Calculated properties

SrCaO2 (space group P4/mmm), F substituting for O (next to 2 Ca and 4 Sr), 1 in 16 by r²SCAN+D3(BJ)-ATM (remark: doubtful: the moment doesn't fit the electron count, so bands are partly filled on this k-mesh) → computed largest energy gap near the Fermi level 3.800 eV, computed occupied-unoccupied gap 0.000 eV
NaCNS (space group Pnma), P substituting for S, 1 in 8 by HSE06 → computed largest energy gap near the Fermi level 2.825 eV, computed occupied-unoccupied gap 1.489 eV, net spin magnetisation per cell 1 Bohr magnetons, highest spin moment of any atom 0.203 Bohr magnetons
ZrSiC2 (space group P3m1) by DD-r²SCANH → computed largest energy gap near the Fermi level 1.498 eV, computed occupied-unoccupied gap 1.498 eV
SiP₂O₇ (space group P2₁/c), neutral vacant O site (site 2 of 4), 40 atoms per supercell by HSE06 → computed largest energy gap near the Fermi level 5.633 eV, computed occupied-unoccupied gap 5.633 eV
Zn₃BeS₂Se₂ (space group Cmm2) by DD-r²SCANH → computed largest energy gap near the Fermi level 3.778 eV, computed occupied-unoccupied gap 3.778 eV
Cr₅CsS₈ (space group C2/m) by HSE06 (remark: not the ground state) → computed largest energy gap near the Fermi level 1.685 eV, computed occupied-unoccupied gap 1.685 eV, highest spin moment of any atom 3.000 Bohr magnetons
CaBa₃Ge₂O₈ (space group P3̄m1), Se substituting for O (2-fold site), 1 out of 16 by GW (G0W0 from r²SCAN) → computed largest energy gap near the Fermi level 5.604 eV, computed occupied-unoccupied gap 5.604 eV
ZrAgScSe₄ (space group Imma) by r²SCAN+D3(BJ)-ATM → computed largest energy gap near the Fermi level 0.486 eV, computed occupied-unoccupied gap 0.486 eV
VInO₄-V by HSE06 → computed largest energy gap near the Fermi level 3.112 eV, computed occupied-unoccupied gap 3.112 eV
Cs3ReO5 (space group Cmcm), N substituting for O (site 3 of 3), 1 in 20 by MN15 → computed largest energy gap near the Fermi level 5.057 eV, computed occupied-unoccupied gap 5.057 eV, net spin magnetisation per cell 1 Bohr magnetons, highest spin moment of any atom 0.629 Bohr magnetons
YSc6InN8 (space group R3m), neutral N vacancy (site 8 of 8), 48-atom cell by HSE06 → computed largest energy gap near the Fermi level 0.475 eV, computed occupied-unoccupied gap 0.000 eV
Sn₂GeSi₃N₈ (space group R3m) by mBEEF → computed largest energy gap near the Fermi level 1.826 eV, computed occupied-unoccupied gap 1.826 eV
MoW₃Se₃Te₅ (space group P3m1) by HSE06 → computed largest energy gap near the Fermi level 0.931 eV, computed occupied-unoccupied gap 0.931 eV
FeNaCs₂Br₆ (space group I4/mmm), neutral vacant Br site, 30 atoms per supercell by DD-RSH-CAM (remark: not the ground state; doubtful) → computed largest energy gap near the Fermi level 3.132 eV
ZrICl (space group C2/m), Br substituting for Cl, 12.5% Br by HSE06+D3(BJ) → computed largest energy gap near the Fermi level 1.080 eV, computed occupied-unoccupied gap 1.080 eV
PbNiNa₂O₄ (space group P2/m), neutral H at an interstitial site, 32 atoms per supercell by HSE06 → computed largest energy gap near the Fermi level 1.079 eV, computed occupied-unoccupied gap 0.231 eV, net spin magnetisation per cell 9 Bohr magnetons, highest spin moment of any atom 1.744 Bohr magnetons
Ba₃SiO₅ (space group I4/mcm), Fe substituting for Si, 1 out of 4 by HSE06 → computed largest energy gap near the Fermi level 2.146 eV, computed occupied-unoccupied gap 1.219 eV, net spin magnetisation per cell 4 Bohr magnetons, highest spin moment of any atom 3.296 Bohr magnetons
Fe₄HfGe₆ (space group I4̄2m), Ta substituting for Hf, 1 out of 4 by HSE06 → computed largest energy gap near the Fermi level 0.475 eV, computed occupied-unoccupied gap 0.000 eV
InScY₂N₄ (space group Pmm2), Ti substituting for In, 1 out of 4 by HSE06 (remark: doubtful: the k-mesh, or the interpolation on it, may be too coarse) → computed largest energy gap near the Fermi level 1.482 eV, net spin magnetisation per cell 0.000 Bohr magnetons, highest spin moment of any atom 0.000 Bohr magnetons
chalcopyrite MgGeAs₂, Se substituting for Ge, 1 out of 8 by HSE06 → computed largest energy gap near the Fermi level 0.705 eV, computed occupied-unoccupied gap 0.705 eV
Al₃GaIn₂P₆ (space group P3m1), Hf substituting for In (site 1 of 2), 1 out of 6 by HSE06 (remark: doubtful: the moment doesn't fit the electron count, so bands are partly filled on this k-mesh) → computed largest energy gap near the Fermi level 1.467 eV, computed occupied-unoccupied gap 0.000 eV, net spin magnetisation per cell 0.500 Bohr magnetons, highest spin moment of any atom 0.216 Bohr magnetons
Sn₂NaKCl₆ (space group R3), neutral vacant Sn site (3-fold site), 30 atoms per supercell by HISS → computed largest energy gap near the Fermi level 2.847 eV, computed occupied-unoccupied gap 2.847 eV
Zn₅MgS₃Te₃ (space group P3m1), neutral vacant Zn site (site 1 of 5), 36 atoms per supercell by r²SCAN+D3(BJ)-ATM (remark: doubtful) → computed largest energy gap near the Fermi level 0.679 eV
orthorhombic CuGeO3 (space group Pmma), Pd substituting for Ge, 25% Pd by r²SCAN+rVV10 (remark: not the ground state; doubtful: the moment doesn't fit the electron count, so bands are partly filled on this k-mesh) → computed largest energy gap near the Fermi level 0.223 eV; vs observed: undoped CuGeO3 (Pmma): optical gap 3.5 eV (roughly, at an unstated temperature, from the absorption edge)